First-principles data

## MoSTe (P-3m1, no. 164), two-dimensional crystal, 2 monolayers
PBE+D3(BJ) results
cleavage energy: 0.52 J/m^2

## TaWS4 (Cm), sheet, 4 layers
PBE+D3(BJ) results
cleavage energy: 0.62 J/m^2

## Ge2SiN4 (Pm), Al substituting for Ge (site 3 of 4), 1 in 12
SevenNet-0 (machine-learned potential) results
energy of substitution: -1.80 eV

## 1T-PtS2 (P-3m1, no. 164), two-dimensional crystal, 3 monolayers
GGA-PBE results
conduction band minimum below the vacuum level: 4.77 eV

## Ta3C2Si (P63/mmc), B substituting for C, 25% B
rSCAN results
D(E) averaged from about 0.4 eV below to about 0.4 eV above EF: 0.359 states/eV per atom

## RuB2-type OsB2, (100) surface, t_film = 4.3 Å
PET-OMAD-S (machine-learned potential) results
specific surface energy: 2.87 J/m^2

## c-Si, (001) surface, 13.7-Å-thick slab passivated with hydrogen
vdW-DF-cx results
remark: doubtful: it includes the strain energy of another functional's geometry
E_surf with the bulk solid and H2 molecules as reference states: 0.600 J/m^2

## α-Sr2VO4
GGA-PBE results
atomic volume: 13.4 Å^3/atom
expt.: volume 13.22 Å³/atom (diffraction)

## ZrMoS4 (P-6m2, no. 187), Ti atom occupying a Zr lattice site, 1 out of 4
GFN1-xTB (tight binding) results
remark: doubtful: it relaxed to a cell whose proportions differ from the given one's by over 8%
D(E) averaged from about 0.4 eV below to about 0.4 eV above EF: 0.364 states/eV per atom

## rock-salt AgCl (Fm-3m, no. 225), (110) surface, t_film = 3.8 Å
PW91 results
conduction band minimum below the vacuum level: 4.33 eV
expt.: AgCl (Fm-3m): electron affinity 3 eV

## PdSe2 (Pbca)
DFT-LDA results
D(E) averaged from about 0.4 eV below to about 0.4 eV above EF: 0.568 states/eV per atom

## In5As4Sb (I-4m2, no. 119), (100) surface, t_film = 8.8 Å
GGA-PBEsol results
conduction band minimum below the vacuum level: 4.06 eV

## CoNiGeSi (P2_1/m, no. 11), (001) surface, t_film = 11.7 Å
GGA-PBEsol results
D(E) averaged from about 0.2 eV below to about 0.2 eV above EF: 0.482 states/eV per atom

## CdZnMo2O8 (P2, no. 3)
GGA-PBE results
conduction-band effective mass: 1.53 m0

## In2O3 (P3121), (0001) surface, 7.4 Å film
GGA-PBEsol results
mean NN distance: 2.064 Å
extent of the slab's atomic coordinates along the surface normal: 6.972 Å
minimum interatomic distance: 1.978 Å

## Cd3SSeTe (Cm, no. 8)
GGA-PBE results
remark: doubtful
hole eff. mass (directional harmonic avg.): 0.152 m0

## SiGe (P1, no. 1), neutral Si vacancy (site 4 of 4), 32-atom supercell, Si-rich conditions
MACE-MPA-0 (machine-learned potential) results
ΔEf: 1.93 eV

## Ti3MoSi4 (Pm, no. 6)
GGA-PBEsol results
lattice constant a: 4.936 Å
b-axis lattice constant: 3.643 Å
c-axis lattice parameter: 6.358 Å
cell angle beta (conventional cell): 90.57 deg

## BaS, (110)-oriented slab, t ≈ 11 Å, outermost Ba atoms replaced with Pb
HSE06@PBE results
conduction band minimum below the vacuum level: 4.43 eV

## body-centered cubic Mo, (001) surface, t_film = 6.3 Å
DFT-LDA results
D(E) averaged from about 0.2 eV below to about 0.2 eV above EF: 1.298 states/eV per atom

## α-Hg2MoO4
r²SCAN+rVV10 results
conduction-band effective mass: 0.60 m0

## CdFeCl4 (C2/m, no. 12), two-dimensional crystal, 1-layer-thick film
rev-vdW-DF2 results
heat of formation: -0.95 eV per atom

## RhPb2 (I4/mcm, no. 140), (101) surface, t_film = 4.4 Å
GGA-PBEsol results
work function φ: 4.16 eV

## NbSSe (Pm), neutral Se-on-S antisite (site 2 of 2), 36-atom cell, from the pure elements
r²SCAN+D3(BJ) results
ΔEf: 0.46 eV